DFT results

[r²SCAN] Ta₂NbN₃ in P6̄, hexagonal: bulk elastic modulus = 313 GPa
[GGA-PBE] GaAl₂Sb₂As in I4̄m2, tetragonal: bulk elastic modulus = 54 GPa
[MACE-MPA-0 (machine-learned potential)] BaMg4 in I4/mmm: bulk elastic modulus = 23 GPa
[GGA-PBEsol] ordered Cd₀.₅Zn₀.₅S in P4̄m2, tetragonal: bulk elastic modulus = 69 GPa
[PET-OMat-S (machine-learned potential)] HfGeN2 in R3m (remark: doubtful: it relaxed to a cell whose proportions differ from the given one's by over 8%): bulk elastic modulus = 134 GPa
[GGA-PBEsol] YScB₄ in Pmmm, orthorhombic: bulk elastic modulus = 184 GPa
[PET-MAD-S 1.6 (machine-learned potential)] Al2GaP2As in I-4m2: bulk elastic modulus = 74 GPa
[WC] SrSi₂ (strontium disilicide) in P3̄m1, trigonal: bulk elastic modulus = 58 GPa [measured: SrSi2 (SrSi2 type, P4332): bulk modulus = 50.3 GPa]
[PET-OMAD-S (machine-learned potential)] MgAlSi in P4/nmm, tetragonal: bulk elastic modulus = 60 GPa
[LDA] LaPd₂Pb in P4/mmm, tetragonal: bulk elastic modulus = 103 GPa
[SevenNet-0 (machine-learned potential)] CsCl-type PdMg in Pm-3m: bulk elastic modulus = 93 GPa
[PET-OMAD-S (machine-learned potential)] ordered Sc₀.₂₅Al₀.₇₅N in Pm3̄m, cubic: bulk elastic modulus = 249 GPa
[GGA-PBEsol] Cr in Im-3m: bulk elastic modulus = 285 GPa [measured: bulk modulus = 160.3 GPa (293 K)]
[GGA-PBEsol] ordered GaP₀.₅Sb₀.₅ in P3m1, trigonal: bulk elastic modulus = 63 GPa
[GGA-PBEsol] MgCd₅ in P6̄2m, hexagonal: bulk elastic modulus = 57 GPa
[GGA-PBEsol] elpasolite Cs2NaYF6 in Fm-3m: bulk elastic modulus = 37 GPa
[GGA-PBE] Li2O in Fm-3m: bulk elastic modulus = 80 GPa [measured: bulk modulus = 75 GPa (antifluorite (alpha), powder XRD under pressure)]
[PET-OMAD-S (machine-learned potential)] InAl2N3 in I-4m2: bulk elastic modulus = 173 GPa
[PET-OMAD-S (machine-learned potential)] Lu₃TiH₈ in Pm3̄m, cubic: bulk elastic modulus = 158 GPa
[LDA] rock-salt PbTe in Fm-3m: bulk elastic modulus = 50 GPa [measured: bulk modulus = 39.76 GPa (NaCl-type, 298 K, adiabatic)]
[PET-OMat-S (machine-learned potential)] YAg₂B₂C in I4/mmm, tetragonal: bulk elastic modulus = 129 GPa
[GGA-PBEsol] rock-salt calcium monosulfide in Fm3̄m, cubic: bulk elastic modulus = 62 GPa [measured: bulk modulus = 64 GPa (high-pressure equation of state)]
[PET-OMat-S (machine-learned potential)] YS (yttrium monosulphide) in Fm3̄m, cubic, in the unit cell of YSe: bulk elastic modulus = 49 GPa [measured: YS (Fm-3m): bulk modulus = 93 GPa (powder, high-pressure energy-dispersive XRD)]
[GGA-PBEsol] B19 MoIr in Pmma: bulk elastic modulus = 342 GPa